We ran DFT-r2SCAN on ZrCd in P4/nmm, tetragonal and found that its net magnetization is 0.00 μ_B/atom.
When Ag3TaTe4 in P-43m, cubic is calculated with r²SCAN+rVV10 (remark: without LO-TO splitting), the ω_max(Γ) is 199 cm⁻¹.
When Sr3AsP2 in P-62m, hexagonal is calculated with strained cells' levels (r²SCAN, without spin-orbit coupling), the hole deformation potential is 2.5 eV.
We ran DFT-r2SCAN on ZrTi4C5 in I4/m (no spin) and found that its formation energy is -0.93 eV per atom.
We ran DFT-r2SCAN on a (011) slab of Y3Co3Ga8 in Immm, orthorhombic and found that its surface formation energy is 1.30 J/m².
When Pb4Se3S in P4/mmm, tetragonal is calculated with DFT-HSE06, the theoretical minimum direct band gap is 0.68 eV.
We ran r²SCAN+rVV10 on Sr3Al2As4 in C2/c, monoclinic and found that its net magnetization is 0.00 μ_B/atom.
We ran DFT-r2SCAN on MgTi5O11 in Cmc21, orthorhombic and found that its rigidity modulus is 62 GPa and its modulus of elasticity is 161 GPa.
When Ga4GeSb2Te in I-4 (temperature: 600, bands: hse06, carriers: holes, doping: 19) is calculated with r²SCAN's bands fitted to HSE06's (with spin-orbit coupling), the bandgap of the input band structure (HSE06 with SOC) is 0.85 eV.
When TiSnO4 in Cmm2 is calculated with the Bethe-Salpeter equation (on r²SCAN's bands), the lowest singlet exciton binding energy from the Bethe–Salpeter equation is 0.428 eV, the energy difference ΔE between the first non-dark singlet state and the lowest singlet state is 428 meV and the exciton singlet–triplet splitting is 27.8 meV.
When a (11-1) slab of Ag2In2SeS3 in C2, monoclinic is calculated with DFT-r2SCAN, the surface formation energy is 0.42 J/m².
We ran DFT-r2SCAN on BaPd5Ge3 in Cmcm and found that its rigidity modulus is 38 GPa and its modulus of elasticity is 103 GPa.
When spinel CdIn2O4 in Fd-3m is calculated with DFT-r2SCAN, the atomic volume is 13.9 A^3/atom. Measurements on it find a volume of 13.75 Å³/atom (diffraction).
When Ag2CdGeTe2S2 in C2, monoclinic is calculated with DFT-r2SCAN, the net magnetization is 0.00 μ_B/atom.
We ran DFT-r2SCAN on Sr5Ta4O15 in P-3c1, trigonal and found that its net magnetization is 0.00 μ_B/atom.
We ran DFT-r2SCAN on a (101) slab of Co3Al2B2 in Cmmm, orthorhombic and found that its electron work function is 4.94 eV.
When Ca3Ga3Al in Imm2, orthorhombic is calculated with DFT-r2SCAN, the rigidity modulus is 24 GPa and the modulus of elasticity is 59 GPa.
When Y3GaS6 in R3, rhombohedral is calculated with DFT-HSE06, the theoretical bandgap energy is 2.55 eV. Experiment gives Y3GaS6 (Cmc21) a band gap of 2.88 eV (powder, optical absorption edge).
We ran DFT-r2SCAN on Sr2FeMoO6 in Fm-3m, cubic and found that its atomic volume is 12.3 A^3/atom. In experiments on Sr2FeMoO6 (I4/mmm), the volume is 12.28 Å³/atom (diffraction).
We ran DFT-PBEsol on BaBiO3 in Pm-3m and found that its bulk elastic modulus is 120 GPa. In the lab, BaBiO3 (C2/m) shows a bulk modulus of 157 GPa (high-pressure X-ray diffraction).
We ran DFT-HSE06 on Mg4CdS5 in I-4m2, tetragonal and found that its theoretical minimum direct band gap is 3.73 eV, its theoretical band gap including spin-orbit coupling is 3.71 eV, its density ρ is 2.65 g cm⁻³ and its decomposition energy ΔE_d (compound minus competing phases) is 19 meV per atom.
We ran DFT-r2SCAN on LaCuTe2 in R-3m and found that its net magnetization is 0.00 μ_B/atom.
When ScV2O6 in Cm, monoclinic is calculated with r²SCANh, the formation energy is -2.95 eV per atom.
We ran DFT-r2SCAN on SrAl(BO3)F2 in P-62c, hexagonal and found that its κ_ph,a (300 K, r2SCAN BTE) is 1.95 W/m-K, its κ_L along b at 300 K (r2SCAN, phonon BTE) is 1.95 W/m-K, its lattice thermal conductivity κ_L in the c direction at 300 K from the phonon BTE with the r2SCAN functional is 1.70 W/m-K, its phonon mean free path at 50% cumulative lattice thermal conductivity at 300 K (BTE, r2SCAN) is 2.5 nm, its average LTC at 300 K excluding isotope scattering, from r2SCAN Boltzmann transport calculations is 1.91 W/m-K and its 4-phonon to total scattering rate ratio for heat-carrying modes (phonon BTE, r2SCAN, 300 K) is 23.4 %.